Computed values

ordered Sc0.5In0.5N (R-3m); DSH; theoretical lowest direct band-gap energy E_dir 3.593 eV
NbNi2Si2 (I4/mmm), on the lattice of ZrNi2Si2; HSEsol; N(E) within ~0.2 eV of EF 0.324 states/eV per atom
PrNiC2 (Amm2); DFT (PBEsol); total magnetic moment per atom 0.56 μB/atom
Ga2In3As3Sb2 (Imm2); HSE06 hybrid DFT; theoretical lowest direct band-gap energy E_dir 0.180 eV
Cd3Se2Te (P3m1); PBEsol+D3; atomic volume 29.4 Å^3/atom
NiPdAg4 (Pmmm); SevenNet-0 (machine-learned potential); polycrystalline shear modulus in the Voigt-Reuss-Hill approximation 19.15 GPa; Hill-averaged Young's modulus 54.25 GPa; Poisson's ratio (Voigt–Reuss–Hill average) 0.416; longitudinal sound velocity vl (polycrystalline) 3.622 km/s; transverse acoustic velocity vT in polycrystalline form 1.372 km/s; Debye temperature from elastic constants 183.1 K
TaNb3Ni4Ga4 (P-43m); SevenNet-l3i5 (machine-learned potential); E_f -0.31 eV per atom
Ba2CuSi (R3m); DFT (PBEsol); elastic stiffness c13 6.28 GPa; elastic stiffness c33 30.06 GPa; elastic stiffness c44 1.19 GPa; directionally averaged bare plasma frequency 2.700 eV; basal-plane Drude plasma energy ħω_p 2.870 eV; bare c-axis plasma frequency ωp,c 2.324 eV
GaAs (P42/mnm); HSE06 hybrid DFT; atomic volume 24.2 Å^3/atom; vs observed: GaAs (F-43m): volume 22.59 Å³/atom (diffraction)
Zn2Cd2Se3Te (Pm); DFT (PBEsol); E_f -0.51 eV per atom
LiBaSb (P4/nmm); PET-MAD-S 1.6 (machine-learned potential) (remark: without LO-TO splitting); highest optical phonon frequency at Γ 328 1/cm
K2Tl3InCl6 (C2); DFT (PBEsol); polycrystalline shear modulus in the Voigt-Reuss-Hill approximation 7.71 GPa; Hill-averaged Young's modulus 20.66 GPa; Poisson's ratio (Voigt–Reuss–Hill average) 0.340; longitudinal sound velocity vl (polycrystalline) 2.654 km/s; transverse acoustic velocity vT in polycrystalline form 1.306 km/s
SrSnF6 (R-3); DFT (PBEsol); polycrystalline shear modulus in the Voigt-Reuss-Hill approximation 18.16 GPa; Hill-averaged Young's modulus 47.90 GPa; elastic stiffness c11 69.47 GPa; elastic stiffness c12 38.24 GPa; elastic stiffness c13 18.70 GPa
Cd2Zn2SeS3 (C2); HISS; theoretical bandgap 2.86 eV
Ti2SSeTe2 (Pm); r2SCAN+rVV10; unit-cell parameter a 6.277 Å; unit-cell edge length b 3.621 Å; lattice constant c 6.382 Å; calculated density 5.288 g/cm3; average nearest-neighbor distance 2.552 Å; angle β between the conventional lattice vectors a and c 90.10 degrees
ordered Ge0.5Si2.5N4 (F-43m), at 2 GPa; r2SCAN meta-GGA; theoretical lowest direct band-gap energy E_dir 4.181 eV
AuFe2Zn (P4/mmm); MN12-SX; N(E) within ~0.2 eV of EF 0.241 states/eV per atom; electron spin polarization in an energy window around EF -37.00 %; largest local magnetic moment (spin contribution) 3.173 μB
K2HfCl2I4 (C2/m), -2.4% strain applied along the [001] axis; HSE06 hybrid DFT; theoretical lowest direct band-gap energy E_dir 2.978 eV
NaCaCdInBr6 (R3); r2SCAN meta-GGA; lowest ω_opt(Γ) (< 0 if imaginary) 37.61 1/cm; direction-averaged optical dielectric constant 3.583; long-wavelength index of refraction (isotropic average) 1.893; birefringence (ne − no) -0.041
K2Mg3GeP4 (C222); r2SCAN meta-GGA; atomic volume 24.6 Å^3/atom
NbO (P4/nmm); r2SCAN meta-GGA; atomic volume 11.6 Å^3/atom; vs observed: NbO (Pm-3m): volume 12.44 Å³/atom (diffraction)
Y2Au2Ga (Cmmm); optPBE-vdW; N(E) within ~0.2 eV of EF 0.652 states/eV per atom
ordered Ge0.9Si0.1 (R3m); DFT-LDA; elastic stiffness c13 29.88 GPa; elastic stiffness c33 167.2 GPa; elastic stiffness c44 51.36 GPa; Poisson's ratio (Voigt–Reuss–Hill average) 0.200; Vickers hardness HV from an empirical formula 8.568 GPa; longitudinal sound velocity vl (polycrystalline) 5.368 km/s
ordered Ta0.5Nb0.5Si2 (Cm); DFT (PBEsol) (remark: without LO-TO splitting); highest optical phonon frequency at Γ 393 1/cm